DFT results

Measurements on NbBiO4 (P-1) find a volume of 13.55 Å³/atom (diffraction). With r2SCAN meta-GGA, we obtain for monoclinic NbBiO4 (space group P2/c) a volume of 13.2 Å³/atom.
Calculations on orthoenstatite-type MgGeO3 (ε_biax = -2.25% in the (001) plane, all other strains zero) with r2SCAN+D3(BJ)-ATM yield a hole mass (harmonic mean over directions) of 6.084 m_e, an energy relative to the unstrained cell of 11.22 meV/atom and a mean in-plane stress, positive in tension of -7.530 GPa.
Calculations on rhombohedral LaRbO2 (space group R-3m) with PBEsol0 yield a calculated band gap of 5.48 eV.
Calculations on K2CAs2 (space group C2/m) with optB88-vdW yield an energy of formation of -0.08 eV/atom.
With optB88-vdW, we obtain for orthorhombic Al2Ru (space group Cmcm) a volume of 14.2 Å³/atom.
With HSE06 hybrid DFT, we obtain for monoclinic KScS2O8 (space group C2/m) (in the unit cell of ScAgS2O8) a calculated smallest direct gap of 6.376 eV and a median energy of the optical transitions of 14.39 eV.
As measured, unstrained TaLi3O4 (C2/c) has a smallest direct gap of 4.85 eV (diffuse reflectance). With HSE06 hybrid DFT, we obtain for beta-TaLi3O4 ([001] axis strained uniaxially by -1%) a calculated smallest direct gap of 6.325 eV, an energy relative to the unstrained cell of 0.498 meV/atom and a uniaxial stress, positive in tension of -1.835 GPa.
Measurements on FeSbO4 (rutile, P42/mnm) find a density of 6 g/cm³ (powder). With HSE06 hybrid DFT, we obtain for FeSbO4 (space group I41md) a lattice constant a of 6.543 Å, a lattice constant c of 6.163 Å, a density of 6.082 g/cm³, a mean distance to the nearest neighbour of 1.970 Å, a shortest distance from Fe to its first shell of neighbours of 1.983 Å and a longest distance from Fe to its first shell of neighbours of 2.076 Å.
Calculations on tetragonal ordered InP0.2As0.8 (space group I4/mmm) with HSE06 hybrid DFT yield a density of states within about 0.2 eV of the Fermi level of 0.429 states/eV per atom.
With r2SCAN meta-GGA, we obtain for monoclinic HFeOSe (space group Pm) an energy of formation of -0.72 eV/atom.
Calculations on tetragonal AuAgCo4Zr6 (space group I4/mmm) with EAM (force field) yield a volume of 17.7 Å³/atom.
With rev-vdW-DF2, we obtain for tetragonal SiSSe (space group I-4m2) an energy of formation of -0.50 eV/atom.
Calculations on monoclinic Ga2Al2InSb3As2 (space group Cm) with SevenNet-l3i5 (machine-learned potential) yield a lowest optical phonon at the zone centre (negative if imaginary) of 40.24 cm⁻¹.
With rev-vdW-DF2, we obtain for OF2 (space group Fm-3m) a density of states within about 0.2 eV of the Fermi level of 2.039 states/eV per atom, a mean Fermi velocity of 1.238 10⁵ m/s and an energy relative to the Pnma structure of 1203 meV/atom.
Calculations on monoclinic AuAgMo16 (space group C2/m) with PET-MAD-S 1.6 (machine-learned potential) yield an energy of formation of 0.15 eV/atom.
With DD-RSH-CAM, we obtain for monoclinic LiH3NI (space group P2_1) a calculated band gap of 6.71 eV.
Calculations on TiRu3 (space group I4/mmm) (on the lattice of TiAl3) with TM yield a density of states within about 0.2 eV of the Fermi level of 1.336 states/eV per atom and a mean Fermi velocity of 2.934 10⁵ m/s.
Experimentally, C4H5N3O2 (P1) has a = 3.898, b = 5.723, c = 6.267 Å (single crystal, 104.8 K, single-crystal X-ray diffraction, on the paper's own axes). With HSE06+D3, we obtain for C4H5N3O2 (space group P1) (+1% uniaxial strain along [010]) a lattice constant a of 4.046 Å, a lattice constant b of 5.747 Å, a lattice constant c of 6.009 Å, a density of 1.567 g/cm³, a mean distance to the nearest neighbour of 1.169 Å and a shortest distance from C to its first shell of neighbours of 1.079 Å.
Calculations on monoclinic Zn4Cu2La3 (space group C2/m) (strained +1.2% in shear between [100] and [010]) with AM05 yield a density of states within about 0.2 eV of the Fermi level of 0.848 states/eV per atom.
With optB88-vdW, we obtain for tetragonal ZnPd2Ag (space group P4/mmm) (initial space group Cmmm) a volume of 15.7 Å³/atom.
With r2SCAN meta-GGA, we obtain for rhombohedral CoMn7 (space group R-3m) a net moment of 3.52 μB/atom.
With GGA-PBEsol, we obtain for tetragonal Hg3Mg2S4Se (space group I-4m2) a mean electron mass of 0.08 m_e.
Calculations on GaIn5As3Sb3 (space group Pmm2) (+2.4% uniaxial strain along [100]) with r2SCAN0 yield a calculated band gap of 0.97 eV.
Calculations on rhombohedral AlBP2 (space group R3m) with r2SCAN meta-GGA yield a bulk modulus of 112 GPa.